Calculated properties

| crystal | symmetry | theory | remark | result | experiment |
|---|---|---|---|---|---|
| F5LiOTe | P-1, triclinic | HSE06 | - | calculated least direct gap 5.52 eV; calculated band gap with spin-orbit coupling 5.48 eV | - |
| Mn2Mo3O8 | P63mc | HSE06 | - | calculated least direct gap 2.68 eV; density 5.89 g/cm³ | density 5.85 g/cm³ (X-ray lattice constants) |
| cubic NaO3Ta | Pm-3m, cubic | HSE06 | - | calculated least direct gap 4.55 eV | NaO3Ta (perovskite, Pnma): band gap 4.0 eV (approximate) |
| Bi3GaO6 | Cmc21 | HSE06 | - | calculated least direct gap 3.87 eV | - |
| B3P2N | Cmc21 | HSE06+D3 | - | calculated least direct gap 2.57 eV; density 3.25 g/cm³; energy above competing phases 309 meV/atom | - |
| I3SbSr3 | I4132, cubic | HSE06 | - | calculated least direct gap 2.32 eV | - |
| GeS4Sb2 | R-3m, rhombohedral | HSE06 | - | calculated least direct gap 0.79 eV; calculated band gap with spin-orbit coupling 0.72 eV | - |
| CaO4Ti2 | Cmcm, orthorhombic | HSE06 | - | calculated least direct gap 2.02 eV; density 4.33 g/cm³; energy above competing phases -43 meV/atom | - |
| FK2RbSe | Pna21, orthorhombic | HSE06 | - | calculated least direct gap 3.13 eV; calculated band gap with spin-orbit coupling 3.04 eV | - |
| CdZn3O4 | P63mc | HSE06 | - | calculated least direct gap 1.98 eV; calculated band gap with spin-orbit coupling 1.97 eV | CdZn3O4 (alloy, P63mc): band gap 2.46 eV (film, near-band-edge luminescence) |
| Bi2OSr4 | I4/mmm, tetragonal | SCAN | - | calculated least direct gap 1.25 eV | - |
| Cs2O4Te | Pnma, orthorhombic | HSE06 | - | calculated least direct gap 4.98 eV | - |
| Sr6P3N | R-3 | HSE06 | - | calculated least direct gap 1.73 eV; calculated band gap with spin-orbit coupling 1.54 eV | - |
| MgBeP4O12 | C2221 | HSE06 | - | calculated least direct gap 7.69 eV | - |
| O7PdPr4 | C2/m, monoclinic | HSE06 | 4f levels left out | calculated least direct gap 2.54 eV | - |
| Ac2MgHfS6 | P21/c | HSE06 | - | calculated least direct gap 3.15 eV | - |